{"compound": "SnHfMg4O8", "space_group": "F-43m, cubic", "method": "PET-OMat-S (machine-learned potential)", "Hill-averaged shear modulus GH [GPa]": 59.73, "Young's modulus (Voigt–Reuss–Hill average) [GPa]": 158.1, "C11 [GPa]": 187.7, "C12 [GPa]": 130.2, "C44 [GPa]": 97.09, "ν (Hill average)": 0.324}
{"compound": "Ag2CaGeSi", "space_group": "I4mm, tetragonal", "method": "BLYP", "average volume per atom [Å³ per atom]": 21.6}
{"compound": "AlPO4", "space_group": "P2_1, monoclinic", "system": "(001) plane strained biaxially by -2.4%", "method": "HISS", "calculated minimum vertical band gap [eV]": 8.449}
{"compound": "NaCaAs", "space_group": "F-43m", "method": "r²SCAN", "lattice constant a [Å]": 6.922, "ρ [g/cc]": 2.764, "nearest-neighbor distance averaged over all atoms [Å]": 2.997}
{"compound": "GaLiSSe", "space_group": "Cm, monoclinic", "method": "r²SCAN+D3(BJ)", "hole effective mass mh* harmonically averaged over directions [m₀]": 0.601}
{"compound": "AlNaAsH", "space_group": "P6_3mc, hexagonal", "method": "r²SCAN", "low-frequency dielectric constant": 10.0}
{"compound": "ordered Sc0.75In0.25N", "space_group": "Pmmm, orthorhombic", "system": "(010) plane strained biaxially by -2.4%", "method": "SCAN+rVV10", "average volume per atom [Å³ per atom]": 11.3}
{"compound": "MnPd", "space_group": "P4/mmm", "method": "r²SCAN", "near-Fermi-level density of states (DOS, window half-width ≈ 0.4 eV) [states/eV per atom]": 0.409, "highest spin moment of any atom [μB]": 4.279, "measured": "MnPd (CuAuI type, P4/mmm): ordered moment 4.4 μB (for Mn, 298 K, neutron diffraction)"}
{"compound": "AlZnCuTi", "space_group": "F-43m, cubic", "method": "GGA-PBEsol", "elastic Debye temperature θD [K]": 399.3}
{"compound": "Bi4SnS7", "space_group": "P-3m1, trigonal", "method": "r²SCAN+rVV10", "electron effective mass [m₀]": 0.25}
{"compound": "ordered Cd0.75Hg0.25F2", "space_group": "Pm, monoclinic", "method": "r²SCAN", "electron effective mass [m₀]": 0.36}
{"compound": "ordered Rb0.5K0.5SbS2", "space_group": "C2, monoclinic", "system": "(001) plane strained biaxially by -0.8%", "method": "HSE", "lowest Γ-point phonon frequency excluding acoustic modes (imaginary reported as negative) [cm⁻¹]": 41.84}
{"compound": "ZnCd5SSe5", "space_group": "R3, rhombohedral", "system": "(0001) plane strained biaxially by +0.5%", "method": "Stillinger-Weber (force field)", "remark": "without LO-TO splitting", "highest Γ-point phonon frequency [cm⁻¹]": 353}
{"compound": "NiGaLa2O6", "space_group": "R-3, rhombohedral", "method": "r²SCAN", "remark": "without LO-TO splitting", "highest Γ-point phonon frequency [cm⁻¹]": 686}
{"compound": "Sc2NbZn", "space_group": "P4/mmm", "method": "PET-OMat-S (machine-learned potential)", "remark": "without LO-TO splitting", "highest Γ-point phonon frequency [cm⁻¹]": 221}
{"compound": "CuAg3", "space_group": "Pmm2, orthorhombic", "method": "r²SCAN+D4", "near-Fermi-level density of states (DOS, window half-width ≈ 0.2 eV) [states/eV per atom]": 0.288, "average vF [10⁵ m/s]": 12.02}
{"compound": "K2Li2ZrTe4", "space_group": "C222", "method": "r²SCAN", "ρ [g/cc]": 3.665, "nearest-neighbor distance averaged over all atoms [Å]": 2.993, "lattice constant a [Å]": 6.580, "b-axis length [Å]": 14.55, "unit-cell edge length c [Å]": 6.567, "average nearest-neighbor distance around K (CN = 18) [Å]": 4.197}
{"compound": "ordered Cd0.5Hg0.5S0.25Se0.75", "space_group": "P3m1, trigonal", "method": "r²SCAN", "remark": "without LO-TO splitting", "highest Γ-point phonon frequency [cm⁻¹]": 253}
{"compound": "Mg3PBr3", "space_group": "Pm", "method": "vdW-DF2", "elastic Debye temperature θD [K]": 201.8}
{"compound": "L12 Rh3Ti", "method": "PET-OMat-S (machine-learned potential)", "average volume per atom [Å³ per atom]": 14.2, "measured": "volume 13.96 Å³/atom (diffraction)"}
{"compound": "MgCa2TeS2", "space_group": "C2/c, monoclinic", "method": "HSE", "compression modulus [GPa]": 53}
{"compound": "ordered Hf0.5Zr0.5O2", "space_group": "Pc, monoclinic", "system": "(001) plane strained biaxially by -1%", "method": "HSE", "calculated bandgap [eV]": 5.66}
{"compound": "ordered LuAl0.5Ga0.5WO6", "space_group": "P-3, trigonal", "method": "r²SCAN+D3(BJ)-ATM", "remark": "doubtful: it includes the strain energy of another functional's geometry", "formation enthalpy [eV per atom]": -2.79}
{"compound": "GaBa2", "space_group": "I4/mmm, tetragonal", "method": "PET-MAD-S 1.6 (machine-learned potential)", "formation enthalpy [eV per atom]": -0.34}
{"compound": "NbZrGe2O8", "space_group": "Immm, orthorhombic", "system": "5 GPa", "method": "HSE", "remark": "without LO-TO splitting", "highest Γ-point phonon frequency [cm⁻¹]": 837}
{"compound": "ordered Cd0.25Hg0.75Te", "space_group": "Amm2, orthorhombic", "method": "HSE", "average volume per atom [Å³ per atom]": 35.2}
{"compound": "SnHgSr", "space_group": "P6_3mc, hexagonal", "system": "-1% strain applied along the [0001] axis", "method": "r²SCAN", "average Poisson strain [%]": 0.221}
{"compound": "Ba2SbZnN", "space_group": "P4/mmm, tetragonal", "method": "SevenNet-l3i5 (machine-learned potential)", "average volume per atom [Å³ per atom]": 30.8}
{"compound": "Ga4Cu2Sc", "space_group": "R-3m, rhombohedral", "system": "at the lattice parameters of ScIr2Ga4", "method": "DFT-LDA", "near-Fermi-level density of states (DOS, window half-width ≈ 0.2 eV) [states/eV per atom]": 0.348}
{"compound": "Rh2ZrSc", "space_group": "P4/mmm, tetragonal", "method": "r²SCAN+rVV10", "remark": "doubtful", "average vF [10⁵ m/s]": 3.836}
{"compound": "Mg6GeO8", "space_group": "Fm-3m, cubic", "system": "(001) plane strained biaxially by -3%", "method": "rigid-ion Morse (force field)", "average volume per atom [Å³ per atom]": 9.8}
{"compound": "ordered Na2AgP0.5Sb0.5", "space_group": "Amm2, orthorhombic", "method": "r²SCAN+SOC", "hole effective mass mh* harmonically averaged over directions [m₀]": 0.499}